Calculated properties

At the r2SCAN level, orthorhombic CoNiSi2 in Pmn21 (+3% biaxial strain parallel to (100), zero out-of-plane strain) shows a calculated band gap of 0.00 eV.

At the LDA (VWN) level, LaH3 in Fm-3m (-0.5% uniaxial strain along [110]) shows a calculated band gap of 0.00 eV. Experiment gives unstrained LaH3 (Fm-3m) an optical gap of 1.87 eV.

According to PBEsol, a two-dimensional structure of WTe2 has an electron affinity of 3.54 eV.

At the HSE06 level, MgCdSSe in Pmm2 (-3% biaxial strain in the (001) plane) shows a calculated lowest direct bandgap of 2.662 eV.

According to revPBE, rhombohedral Li2TaSbO6 in R3 has a volume per atom of 11.0 Å³/atom.

At the PET-OMat-S (machine-learned potential) level, monoclinic ordered Rb0.5K0.5LaS2 in C2/m shows a volume per atom of 30.3 Å³/atom.

According to r2SCAN, SrCaTi2O6 in I-42m (-0.5% uniaxial strain along [110]) has a mean lateral strain ε_lat of 0.102 %.

At the PBE level, CdSc2O4 in Fd-3m shows a calculated lowest direct bandgap of 2.742 eV.

According to WC, CoAg2Cu in Pmm2 has a DOS within ~0.2 eV of EF of 0.942 states/eV per atom, a spin polarization near the Fermi level of -67.34 % and a highest spin magnetic moment among all atomic sites of 1.655 μB.

According to r²SCAN+SOC, trigonal SnCdHgSe3 in P3m1 has a volume per atom of 31.8 Å³/atom.

According to HSE06, rhombohedral perovskite KNbO3 has a calculated lowest direct bandgap of 4.661 eV.

At the r2SCAN level, NbTaV2Si4 in Pmmm shows a DOS within ~0.2 eV of EF of 0.536 states/eV per atom.

At the PBEsol+SOC level, orthorhombic TaMoPt2 in Pmm2 (remark: doubtful: it includes the strain energy of another functional's geometry) shows an E_f of -0.52 eV/atom.

At the PBE level, tetragonal ordered Sc0.8Al0.2N in I4/mmm shows a K0 of 201 GPa.

At the SevenNet-0 (machine-learned potential) level, B2 LuAu shows a volume per atom of 22.0 Å³/atom. Measurements on it find a volume of 21.35 Å³/atom (diffraction).

According to rSCAN, tetragonal ordered Ta0.5Nb0.5Co3 in P4/mmm (uniaxially strained by +4.5% along [001]) has a DOS within ~0.2 eV of EF of 0.949 states/eV per atom.

At the PBE level, Zr2VCN2 in P-3m1 (remark: doubtful) shows a calculated density of 6.701 g/cm³, an average nearest-neighbor distance of 2.222 Å, a unit-cell parameter a of 3.198 Å, a c-axis lattice parameter of 7.652 Å and an average of the 6 shortest interatomic distances from the Zr site of 2.289 Å.

According to PBE, trigonal ordered InP0.25Sb0.75 in P3m1 (fixed In4AsSb3 cell) has a DOS within ~0.2 eV of EF of 0.052 states/eV per atom.

According to PBEsol, trigonal LiAgGa2O4 in P3m1 (uniaxially strained by +2.4% along [0001]) has a volume per atom of 12.1 Å³/atom.

At the r²SCAN+rVV10 level, orthorhombic CrZn3As2Cl2 in Cmm2 ([010]–[001] shear strain: +6.75%) shows a magnetic moment per atom of 0.50 μ_B/atom.

At the PBE level, R8 Si (under an applied pressure of 5 GPa) shows a frequency of the lowest Γ-point optical mode (negative values denote imaginary frequencies) of 116.8 cm-1.

At the PBE+D3(BJ) level, WMoS3Se in P3m1 (+2.4% biaxial strain in the (0001) plane, other dimensions held) shows a hole eff. mass (directional harmonic avg.) of 0.658 m_0, an energy relative to the unstrained structure of 16.46 meV per atom and an average in-plane stress (tensile positive) of 6.102 GPa.

At the PBE level, L12 LuAl3 shows a volume per atom of 18.4 Å³/atom.

At the PBEsol level, GeSi3 in P3m1 shows a volume per atom of 20.6 Å³/atom.

According to PET-OMAD-S (machine-learned potential), tetragonal Pb4SnSe5 in I4/mmm (remark: without LO-TO splitting) has an ω_max(Γ) of 134 cm-1. Experimentally, Pb0.8Sn0.2Se (alloy, Fm-3m) has a highest zone-centre phonon of 49 cm⁻¹ (film, 300 K, infrared reflectance).

According to GFN1-xTB (tight binding), rhombohedral ordered Ge0.5Si3Sn0.5C3 in R3m (uniaxially strained by -2% along [11-20]) has a DOS within ~0.4 eV of EF of 0.097 states/eV per atom.

At the PBE level, tetragonal KLaTi2O6 in I-42m shows a volume per atom of 12.2 Å³/atom.

At the PBEsol level, Cu2GeO2 in C2/c shows a CBM effective mass of 0.47 m_0.

According to r2SCAN, bridgmanite (MgSiO3) in Pnma has an E_f of -2.87 eV/atom. Experiment gives it a formation enthalpy of -1450 kJ/mol (perovskite, 298 K).

According to SevenNet-l3i5 (machine-learned potential), AgF2H in R-3m has a stiffness matrix element C44 of 4.31 GPa, a Hill-averaged Poisson ratio of 0.447, a longitudinal sound velocity vl (polycrystalline) of 3.437 km s⁻¹, a polycrystalline transverse sound velocity of 1.066 km s⁻¹ and a Debye temperature derived from elastic moduli of 146.9 K.

According to PBEsol, rhombohedral RuNi in R-3m has a calculated density of 11.03 g/cm³, an average nearest-neighbor distance of 2.556 Å, a unit-cell parameter a of 2.588 Å, a c-axis lattice parameter of 12.44 Å and an average of the 12 shortest interatomic distances from the Ru site of 2.572 Å.

At the WC level, wurtzite SiC (-1.5% strain along [0001], no Poisson relaxation) shows a hole eff. mass (directional harmonic avg.) of 0.622 m_0, an energy relative to the unstrained structure of 4.148 meV per atom and a uniaxial stress σ (positive in tension) of -8.414 GPa. In the lab, unstrained SiC (4H, P63mc) shows a hole mass of 1 m_e (300 K).